DFT results

Formula & Space group & Case & lab value & Functional & Remark & Result \\
\hline
cubic Mn₃Fe₂Si₃ & Pn-3m, #224 & - & Mn3Fe2Si3 (P63/mcm): ordered moment = 1 μB (for Mn, 20 K, neutron powder diffraction) & r2SCAN & the magnetic order is undecided & maximum atomic magnetic moment μ_max 2.72 Bohr magnetons; net magnetization 0.00 T; modulus of the electron spin polarization P(E_F) 0.00 %; energetic preference for ferromagnetism over the lowest-lying alternative ordering -2 meV per magnetic atom \\
orthorhombic Sr₂La₂O₅ & Cmce, #64 & (110) surface plane & - & r2SCAN & - & E_vac − E_VBM 4.42 eV \\